{"formula": "Sb4Se3Te3", "sg": "C2/m", "xc": "PET-OMat-S (machine-learned potential)", "remark": "without LO-TO splitting", "ω_max(Γ) [cm-1]": 185}
{"formula": "indium gallium arsenide In2Ga3As5", "sg": "C2", "xc": "PET-OMat-S (machine-learned potential)", "remark": "without LO-TO splitting", "ω_max(Γ) [cm-1]": 241, "expt.": "In0.4Ga0.6As (alloy, F-43m): highest zone-centre phonon = 260 cm⁻¹ (far-infrared reflectivity)"}
{"formula": "Ag2Cu3Cl4Br", "sg": "R3m", "xc": "DFT (PBE)", "remark": "without LO-TO splitting", "ω_max(Γ) [cm-1]": 244}
{"formula": "Ta2AsP", "sg": "Imm2", "xc": "DFT-LDA", "remark": "without LO-TO splitting", "ω_max(Γ) [cm-1]": 391}
{"formula": "scandium tantalum gallium arsenide ScTaGa2As2", "sg": "F222", "xc": "SevenNet-0 (machine-learned potential)", "remark": "without LO-TO splitting", "ω_max(Γ) [cm-1]": 264}
{"formula": "Sc2TiSiO7", "sg": "Cm", "xc": "SevenNet-0 (machine-learned potential)", "remark": "without LO-TO splitting", "ω_max(Γ) [cm-1]": 948}
{"formula": "Cd4HgS5", "sg": "I-4m2", "xc": "Stillinger-Weber (force field)", "remark": "without LO-TO splitting", "ω_max(Γ) [cm-1]": 381}
{"formula": "magnesium cadmium zinc oxide MgCdZn2O4", "sg": "P3m1", "xc": "DFT (PBEsol)", "remark": "without LO-TO splitting", "ω_max(Γ) [cm-1]": 597}
{"formula": "tungsten molybdenum silicide WMoSi4", "sg": "C2/m", "xc": "MACE-MPA-0 (machine-learned potential)", "remark": "without LO-TO splitting", "ω_max(Γ) [cm-1]": 400}
{"formula": "IrCuAl4 intermetallic", "sg": "I422", "xc": "DFT (PBE)", "remark": "without LO-TO splitting", "ω_max(Γ) [cm-1]": 336}
{"formula": "Mn2Fe3 intermetallic", "sg": "C2/m", "xc": "MEAM (force field)", "remark": "without LO-TO splitting", "ω_max(Γ) [cm-1]": 265}
{"formula": "Ga3SbS4", "sg": "I4/mmm", "xc": "DFT (PBEsol)", "remark": "without LO-TO splitting", "ω_max(Γ) [cm-1]": 199}
{"formula": "IrCuAl3 intermetallic", "sg": "P3m1", "xc": "DFT (PBE)", "remark": "without LO-TO splitting", "ω_max(Γ) [cm-1]": 367}
{"formula": "hafnium platinum silicide HfPtSi2", "sg": "Pmn2_1", "xc": "PET-OMat-S (machine-learned potential)", "remark": "without LO-TO splitting", "ω_max(Γ) [cm-1]": 346}
{"formula": "TaNbN2", "sg": "P-6m2", "xc": "DFT (PBEsol)", "remark": "without LO-TO splitting", "ω_max(Γ) [cm-1]": 664}
{"formula": "Cr2Cl3Br3", "sg": "R3", "xc": "rev-vdW-DF2", "remark": "without LO-TO splitting", "ω_max(Γ) [cm-1]": 332}